* Cs3Al2Cr4F21 (C2221): a learned potential, harmonic, on a structure that the potential relaxed and DFT didn't minimum optical mode frequency at Γ from a machine-learning force field (MLFF, imaginary modes negative) 37 cm⁻¹, highest Γ-point phonon frequency without LO-TO splitting (machine-learning potential) 692 cm⁻¹, MLIP-predicted frequency of the softest cell-doubling mode (negative for an unstable mode) -51 cm⁻¹, largest imaginary phonon frequency from a machine-learning potential (given as negative, 0 if none) -51 cm⁻¹, maximum phonon frequency (machine-learning potential) 714 cm⁻¹
* MoSi2O5(AsO4) (Ccc2): a learned potential, harmonic, on a structure that the potential relaxed and DFT didn't minimum optical mode frequency at Γ from a machine-learning force field (MLFF, imaginary modes negative) 40 cm⁻¹, highest Γ-point phonon frequency without LO-TO splitting (machine-learning potential) 1182 cm⁻¹, MLIP-predicted frequency of the softest cell-doubling mode (negative for an unstable mode) 53 cm⁻¹, largest imaginary phonon frequency from a machine-learning potential (given as negative, 0 if none) 0 cm⁻¹, maximum phonon frequency (machine-learning potential) 1203 cm⁻¹, MLIP-predicted mean phonon wavenumber 496 cm⁻¹
* Bi2Se3 (R-3c): PET-MAD, harmonic (on a structure that the potential relaxed and DFT didn't) minimum optical mode frequency at Γ from a machine-learning force field (MLFF, imaginary modes negative) 33 cm⁻¹, highest Γ-point phonon frequency without LO-TO splitting (machine-learning potential) 171 cm⁻¹, MLIP-predicted frequency of the softest cell-doubling mode (negative for an unstable mode) 20 cm⁻¹, largest imaginary phonon frequency from a machine-learning potential (given as negative, 0 if none) 0 cm⁻¹, maximum phonon frequency (machine-learning potential) 187 cm⁻¹, MLIP-predicted mean phonon wavenumber 95 cm⁻¹; vs lab value: Bi2Se3 (R-3m): highest zone-centre phonon 177.7 cm⁻¹ (4 K, Raman scattering)
* AgBiOBr2 (P4/nmm): PET-MAD, harmonic (on a structure that the potential relaxed and DFT didn't) minimum optical mode frequency at Γ from a machine-learning force field (MLFF, imaginary modes negative) 25 cm⁻¹, highest Γ-point phonon frequency without LO-TO splitting (machine-learning potential) 455 cm⁻¹, MLIP-predicted frequency of the softest cell-doubling mode (negative for an unstable mode) 10 cm⁻¹, largest imaginary phonon frequency from a machine-learning potential (given as negative, 0 if none) 0 cm⁻¹, maximum phonon frequency (machine-learning potential) 461 cm⁻¹, MLIP-predicted mean phonon wavenumber 137 cm⁻¹
* KCd4P3 (Amm2): PET-MAD, harmonic (on a structure that the potential relaxed and DFT didn't) minimum optical mode frequency at Γ from a machine-learning force field (MLFF, imaginary modes negative) 37 cm⁻¹, highest Γ-point phonon frequency without LO-TO splitting (machine-learning potential) 273 cm⁻¹, MLIP-predicted frequency of the softest cell-doubling mode (negative for an unstable mode) -5 cm⁻¹, maximum phonon frequency (machine-learning potential) 288 cm⁻¹
* SrLa2ON2 (Immm): a learned potential, harmonic, on a structure that the potential relaxed and DFT didn't minimum optical mode frequency at Γ from a machine-learning force field (MLFF, imaginary modes negative) 101 cm⁻¹, highest Γ-point phonon frequency without LO-TO splitting (machine-learning potential) 416 cm⁻¹, MLIP-predicted frequency of the softest cell-doubling mode (negative for an unstable mode) 51 cm⁻¹, largest imaginary phonon frequency from a machine-learning potential (given as negative, 0 if none) 0 cm⁻¹, maximum phonon frequency (machine-learning potential) 530 cm⁻¹, MLIP-predicted mean phonon wavenumber 223 cm⁻¹
* Cs2AgTaSe4 (Imm2): PET-MAD, harmonic, on a structure that the potential relaxed and DFT didn't minimum optical mode frequency at Γ from a machine-learning force field (MLFF, imaginary modes negative) 20 cm⁻¹, highest Γ-point phonon frequency without LO-TO splitting (machine-learning potential) 277 cm⁻¹, MLIP-predicted frequency of the softest cell-doubling mode (negative for an unstable mode) 14 cm⁻¹, largest imaginary phonon frequency from a machine-learning potential (given as negative, 0 if none) 0 cm⁻¹, maximum phonon frequency (machine-learning potential) 286 cm⁻¹, MLIP-predicted mean phonon wavenumber 109 cm⁻¹
* ordered Cs0.4Li0.6I (C2/m), element: Li: PET-MAD, harmonic (on a structure that the potential relaxed and DFT didn't) minimum optical mode frequency at Γ from a machine-learning force field (MLFF, imaginary modes negative) 28 cm⁻¹, highest Γ-point phonon frequency without LO-TO splitting (machine-learning potential) 304 cm⁻¹, MLIP-predicted frequency of the softest cell-doubling mode (negative for an unstable mode) 16 cm⁻¹, largest imaginary phonon frequency from a machine-learning potential (given as negative, 0 if none) 0 cm⁻¹, maximum phonon frequency (machine-learning potential) 323 cm⁻¹, MLIP-predicted mean phonon wavenumber 106 cm⁻¹